GGA-PBEsol run on ZnCu3F8 (Cm) finished: a = 13.10 Å, b lattice parameter = 3.894 Å, c-axis lattice parameter = 6.554 Å
r²SCAN run on Heusler GaNi2V, Ti-for-vanadium substitution (Ti(V)), 1 in every 8 substituted finished: a = 5.753 Å, mean dopant-site bond length (CN = 8) = 2.533 Å, change in average atomic volume = 0.608 %
r²SCAN run on barium hydride nitride (Ba2NH) (R3m), P-for-N substitution (P(N)), 1 in every 7 substituted finished: a = 4.014 Å, c-axis lattice parameter = 21.25 Å, mean dopant-site bond length (CN = 6) = 3.039 Å, change in average atomic volume = 4.839 %
HSE06 run on scheelite-type YVO4 (I41/a) finished: a = 5.015 Å, c-axis lattice parameter = 11.21 Å, D_calc = 4.803 g/cm^3, mean NN distance = 1.816 Å, shortest interatomic distance = 1.709 Å; vs measured: a = 5.032, c = 11.233 Å (powder, synchrotron X-ray diffraction); YVO4 (I41/amd): density = 4.22 g/cm³ (298 K)
r²SCAN run on ZnRh3La2P4 (P-4m2) finished: a = 4.226 Å, c-axis lattice parameter = 9.662 Å
r²SCAN run on Al2Cu4TiSc (P4/mmm) finished: a = 4.301 Å, c-axis lattice parameter = 6.034 Å
r2SCAN+D3(BJ) run on ikunolite (Bi4S3) (R-3m) finished: a = 4.157 Å, c-axis lattice parameter = 40.04 Å; vs measured: a = 4.15, c = 39.19 Å (ikunolite)
r²SCAN run on Y2TeS (P63/mmc), Se-for-S substitution (Se(S)), 1 in every 8 substituted finished: a = 4.069 Å, c-axis lattice parameter = 14.01 Å, mean dopant-site bond length (CN = 6) = 2.839 Å, change in average atomic volume = 0.793 %